- Cs3RbCd2Ge2 in Pm: r2SCAN energy offset between the first and second valence bands 0.55 eV
- ordered Hg0.5Zn0.5S in Pnma: r2SCAN + spin-orbit coupling valence-band spin splitting Δv 0.00 meV, spin-splitting parameter α of the valence band 0.00 eV Å, spin splitting of the conduction band 0.00 meV, linear spin-splitting coefficient of the conduction band 0.00 eV Å
- HfWMn2 in P4/mmm: r2SCAN lightness (L*) 81, color coordinate a* 0.00, b* -2, C* value in CIELAB color space 2
- PbSO3 (lead(II) sulfite) in P21/m: r2SCAN shifted to the HSE06 gap long-wavelength limit of the optical refractive index n∞ 2.04, high-frequency dielectric constant 4.16, refractive index at 589 nm 2.09, Δn (long-wavelength limit) 0.032, birefringence (λ = 589 nm) 0.035, Abbe number Vd 28 [observed: refractive index 2.052 (at 589 nm, immersion liquids)]
- NaHF2 (sodium hydrogen fluoride) in I4/mcm: HSE06 calculated energy band gap 9.5 eV
- FrPbI2Br in P4/mmm: r2SCAN shifted to the HSE06 gap + spin-orbit coupling ordinary-ray index of refraction at a wavelength of 589 nm 2.86, refractive index for 589 nm light polarised parallel to the c-axis 2.50
- HfRh4Ga3 in P4/mmm: r2SCAN average QTAIM atomic volume of Hf 11.9 Å3, average QTAIM atomic volume of Rh 17.1 Å3, average QTAIM atomic volume of Ga 11.7 Å3
- Ag2Te2Se3 in P-1: r2SCAN+rVV10 Fermi-level DOS projected onto Ag 4d orbitals (per eV per Ag atom) 0.075, Fermi-level DOS projected onto Te 5s orbitals (per eV per Te atom) 0.009, Fermi-level DOS projected onto Te 5p orbitals (per eV per Te atom) 0.56, Fermi-level DOS projected onto Se 4p orbitals (per eV per Se atom) 0.27